Formula	Symmetry	Case	Functional	Remark	Result	experimental value
ordered Hf0.5Zr0.5SSe	Pm	+2.4% axial strain in the [010] direction	PET-OMat-S+D3(BJ) (machine-learned potential)	-	E_strained − E_unstrained 4.574 meV/atom; uniaxial stress (+ tensile, − compressive) 2.604 GPa	-
Li2Ni3GaO6	C2	-	PBE+U	-	a-axis lattice constant 5.117 Å; b 8.833 Å; cell parameter along the c axis 9.789 Å; β (conventional cell) 100.0 deg	-
BaCdFeH6	F-43m	same cell size and shape as BaSrFeH6	optB88-vdW	-	theoretical energy gap 1.2 eV	-
NaCl-type CaSe	-	-	r²SCAN	-	atomic volume 26 Å^3/atom	-
GeZrO4	Cmmm	-	MACE-MPA-0 (machine-learned potential)	-	lowest optical phonon frequency at Γ (imaginary shown as negative) 134.6 1/cm	-
TlVO3	Pbcm	-	r²SCAN	without LO-TO splitting	highest-frequency Γ mode without LO–TO splitting 977 1/cm	-
ZrVSe2Te2	-	atomically thin sheet	HSEsol	doubtful	total magnetic moment per atom 0.3 μB per atom	-
AuCuSn2	Imm2	-0.5% uniaxial strain along [010]	PBEsol	-	maximum distance from Cu to its first-shell neighbors 2.835 Å; average lateral strain 0.143 %	-
rock-salt HfC	Fm-3m	(001) plane strained biaxially by -2.4%	PBE	-	atomic volume 12 Å^3/atom	-
TaSi2C3	Imm2	+2% biaxial strain in the (001) plane	rev-vdW-DF2	-	a-axis lattice constant 2.842 Å; b 3.150 Å; cell parameter along the c axis 15.94 Å; density 6.360 g/cm^3; mean nearest-neighbor separation 1.838 Å; shortest center-to-vertex distance in the C coordination polyhedron 1.663 Å	-
ordered Ge0.25Si0.75	Cm	uniaxially strained by +1.5% along [100], zero transverse strain	PBEsol	-	theoretical direct band gap 0.586 eV	-
PtPdGeSi	Pm	-	PET-OMAD-S (machine-learned potential)	-	E_f -0.6 eV/atom	-
SnHf3Se8	P-4	-	PET-MAD-S 1.6 (machine-learned potential)	-	bulk modulus B0 11 GPa	-
GeSnO3	Amm2	at a pressure of 5 GPa	PBE	-	a-axis lattice constant 3.956 Å; b 5.766 Å; cell parameter along the c axis 5.792 Å; density 6.016 g/cm^3; mean nearest-neighbor separation 1.970 Å; shortest center-to-vertex distance in the Sn coordination polyhedron 1.992 Å	-
Co4HfNbSi4	Cmmm	(010) plane strained biaxially by +1.6%	PBE	-	atomic volume 13 Å^3/atom	-
ordered PtS0.75Se1.25	P3m1	P3m1 ordered phase, 12% dissimilar pairs	SCAN	doubtful: it includes the strain energy of another functional's geometry	E_f -0.5 eV/atom	-
LaAu	Cmcm	+6.75% [100]/[001] shear strain	PBE	-	theoretical energy gap 0.0 eV	-
K2AgF3	P-3m1	-	PBE	-	Hill-averaged shear modulus GH 9.60 GPa; E_Hill 26.50 GPa; single-crystal elastic constant C11 51.71 GPa; single-crystal elastic constant C12 32.18 GPa; single-crystal elastic constant C13 28.36 GPa	-
Fe	I4/mmm	-1.5% biaxial strain in the (001) plane, other dimensions held	MEAM (force field)	-	E_strained − E_unstrained 10.49 meV/atom; mean biaxial stress (tension positive) -8.551 GPa	-
ordered Nb0.5Ta0.5Ga3	C2/m	-	PBEsol	-	density of electronic states g(E) within roughly 0.2 eV on either side of the Fermi level 0.170 states/eV per atom	-
NbSiC2	P3m1	-	PET-OMat-S (machine-learned potential)	-	bulk modulus B0 186 GPa	-
PdFe	Pm-3m	-	PW91	not the ground state	density of electronic states g(E) within roughly 0.2 eV on either side of the Fermi level 1.341 states/eV per atom; Fermi-surface average of vF 3.007 10⁵ m/s; spin polarization P close to the Fermi level -83.61 %; maximum site-projected spin moment 2.927 Bohr magnetons	PdFe (CuAuI type, P4/mmm): ordered moment 2.85 μB (for Fe)
ordered ZnS0.5Se0.5	R-3m	-	LDA	-	density of electronic states g(E) within roughly 0.2 eV on either side of the Fermi level 0.313 states/eV per atom; Fermi-surface average of vF 3.834 10⁵ m/s	-
CuInO2	P4mm	at 12 GPa	PBE	-	atomic volume 11 Å^3/atom	CuInO2 (R-3m) at ambient pressure: volume 13.60 Å³/atom (diffraction)
AgCuBr2	P-4m2	-	HSE03	-	theoretical direct band gap 1.945 eV	-
ordered PbS0.5Se0.25Te0.25	Cmmm	-1% axial strain in the [010] direction	PBE	-	atomic volume 30 Å^3/atom	-
Li5NiOF5	P4/mmm	-	r²SCAN	-	total magnetic moment per atom 0.0 μB per atom	-
ZrNbTi2O8	C222	-	SevenNet-l3i5 (machine-learned potential)	-	Hill-averaged shear modulus GH 31.46 GPa; E_Hill 88.65 GPa	-
HfTiNbN3	P-3m1	P-3m1 order with 33% unlike pairs	WC	doubtful: it includes the strain energy of another functional's geometry	energy relative to the ordered P3m1 structure 1.018 meV/atom	-
Zn2CdGa2GeO8	Cm	-1.5% axial strain in the [010] direction	PBE	doubtful	directional harmonic mean hole mass ⟨1/mh*⟩⁻¹ 2.170 mₑ	-
Ba4PbSn5O15	P4/mmm	+2.25% shear strain between [100] and [001]	LAK	-	theoretical direct band gap 2.543 eV	-
hcp Cu	-	(0001) plane strained biaxially by +2%, remaining dimensions unchanged	PBE	doubtful	E_strained − E_unstrained 9.499 meV/atom	-